Computed values

Task: estimate the r²SCAN result for HgAl4As4S in R3m.
Answer: volume per atom 23.4 Å3/atom

Task: estimate the r²SCAN result for TaGe in I41/amd.
Answer: volume per atom 16.5 Å3/atom

Task: estimate the LDA result for Al4C2SSe in I-4.
Answer: calculated electronic band gap 1.34 eV

Task: estimate the vdW-DF2 result for Pt3Se8 in R-3.
Answer: volume per atom 24.1 Å3/atom

Q: What does rev-vdW-DF2 give for VNb2 in I4/mmm?
A: The min. optical phonon freq. at Γ (imag. as negative) is 169.7 1/cm.

Q: What does PET-OMAD-S (machine-learned potential) give for AlB4N5 in R3m?
A: The E_form is -1.16 eV/atom.

Task: estimate the PET-OMat-S (machine-learned potential) result for IrPt3Rh4 in R-3m (at p = 1.5 GPa).
Answer: volume per atom 14.6 Å3/atom

Q: What does HSE give for SrNiF6 in R-3m (at p = 12 GPa)?
A: The min. optical phonon freq. at Γ (imag. as negative) is -90.57 1/cm.

Q: What does DD-PBE0 give for ZrAuGa in F-43m ([001] axis strained uniaxially by +0.75%)?
A: The calculated electronic band gap is 0.74 eV.

Q: What does GGA-PBEsol give for CaZr2Ru2 in I4/mmm?
A: The volume per atom is 21.4 Å3/atom.

Q: What does r²SCAN give for Ca2Si3O8 in C2/m (constrained to the Ca2Ge3O8 lattice)?
A: The mean nearest-neighbour distance is 1.882 Å and the mean distance between the silicon site and the 6 closest atoms is 1.870 Å.

Task: estimate the SevenNet-0 (machine-learned potential) result for HfSc3Ta4Ga4 in I4mm (-4.5% [100] uniaxial strain, lateral dimensions fixed).
Answer: E_strain 13.04 meV per atom and uniaxial normal stress (compression negative) -5.438 GPa

Task: estimate the r²SCAN result for Ca2LaNbO6 in R-3.
Answer: volume per atom 14.5 Å3/atom

In experiments on Cu2GeSe3 (Cc), a = 6.77, b = 11.862, c = 6.771 Å (single crystal, 293 K, single-crystal X-ray diffraction, on the paper's own axes). In experiments on Cu2GeSe3 (Imm2), the density is 5.57 g/cm³.
Task: estimate the r²SCAN result for Cu2GeSe3 in Cc.
Answer: a-axis lattice constant 6.784 Å, b-axis length 11.82 Å, cell length c 6.827 Å, theoretical density 5.609 g/cm^3, mean nearest-neighbour distance 2.385 Å and β angle of the conventional unit cell 109.2 degrees

In the lab, unstrained PbO2 (P42/mnm) shows a highest zone-centre phonon of 653 cm⁻¹ (Raman).
Task: estimate the SG4 result for plattnerite (PbO2) (ε_biax = +1.5% in the (110) plane, all other strains zero) (remark: without LO-TO splitting).
Answer: maximum zone-center phonon frequency (no LO-TO splitting) 583 1/cm

Q: What does optB88-vdW give for MnS2 in R-3m (+2.4% biaxial strain in the (0001) plane)?
A: The magnetic moment per atom is 1.00 μB/atom.

Task: estimate the vdW-DF-C09 result for HfTiPd6Zn4 in I4/mmm.
Answer: DOS near EF (about ±0.4 eV) 0.526 states/eV per atom

Q: What does GGA-PBEsol give for Cs2Ca2AsP in P4mm?
A: The min. optical phonon freq. at Γ (imag. as negative) is 45.06 1/cm, the average electronic part of the relative permittivity is 6.179, the isotropic average of the lattice thermal conductivity tensor at room temperature is 1.311 W/(m·K), the κL (⊥ c, 300 K) is 1.620 W/(m·K), the lattice thermal conductivity κL along c at room temperature is 0.694 W/(m·K) and the orientation-averaged phonon thermal conductivity at room temperature for isotopically pure material is 1.323 W/(m·K).

Task: estimate the SevenNet-l3i5 (machine-learned potential) result for LiSiNO in R3m.
Answer: G_VRH 71.69 GPa, VRH Young's modulus 179.8 GPa, elastic modulus C11 333.1 GPa, elastic modulus C12 104.9 GPa, elastic modulus C13 26.37 GPa and elastic modulus C33 187.0 GPa

Q: What does r²SCAN give for LiAg3TiSeS3 in R3m?
A: The theoretical density is 4.304 g/cm^3, the mean nearest-neighbour distance is 2.453 Å, the a-axis lattice constant is 8.434 Å, the cell length c is 10.40 Å, the mean separation ⟨d⟩ between selenium and its 5 closest neighbors is 2.647 Å and the mean separation ⟨d⟩ between sulfur and its 5 closest neighbors is 2.521 Å.

Q: What does GGA-PBEsol give for AlSb in P63/mmc?
A: The DOS near EF (about ±0.2 eV) is 0.377 states/eV per atom and the mean carrier speed at the Fermi energy is 7.825 10⁵ m/s.

Q: What does rev-vdW-DF2 give for K6Ag2IBr3 in C2?
A: The calculated electronic band gap is 1.92 eV.

Task: estimate the LDA result for ScCuSe2 in C2/m.
Answer: volume per atom 19.2 Å3/atom

Task: estimate the AM05 result for GaScInN3 in P2/m (remark: doubtful: it includes the strain energy of another functional's geometry).
Answer: E_form -0.71 eV/atom

Task: estimate the HSE result for BaCaMg6La4 in I4/mmm.
Answer: calculated electronic band gap 0.00 eV

When unstrained NaSbSe2 (Fm-3m) is measured, the band gap is 1.3 eV (298 K, approximate).
Task: estimate the r²SCAN result for NaSbSe2 in R-3m (biaxially strained by -0.75% in the (11-20) plane).
Answer: calculated lowest direct band-gap energy E_dir 1.141 eV

Q: What does r²SCAN give for CaFe2Si2 in I4/mmm ([100] axis strained uniaxially by -1%)?
A: The min. optical phonon freq. at Γ (imag. as negative) is 166.9 1/cm.

Q: What does WC give for LaCoCd5 in P4/mmm?
A: The magnetic moment per atom is 0.16 μB/atom.

Task: estimate the r²SCAN result for Sr2TiAlO6 in Fm-3m.
Answer: volume per atom 11.4 Å3/atom

Q: What does r²SCAN give for Si2CGe in P63mc (ε_biax = -2.25% in the (0001) plane, all other strains zero)?
A: The ρph(300 K) in the ab plane is 33.65 μΩ-cm, the phonon-limited electrical resistivity ρc at room temperature is 68.28 μΩ-cm, the electron-phonon mass enhancement parameter λ is 0.423 and the electron mean free path at room temperature is 6.856 nm.

Q: What does LDA give for CaMgAsCl in R-3m (at p = 1.5 GPa) (remark: doubtful: it relaxed to a cell whose proportions differ from the given one's by over 8%)?
A: The calculated lowest direct band-gap energy E_dir is 2.631 eV.

Task: estimate the GGA-PBEsol result for Cu2HgBr3I in P1.
Answer: compression modulus 19 GPa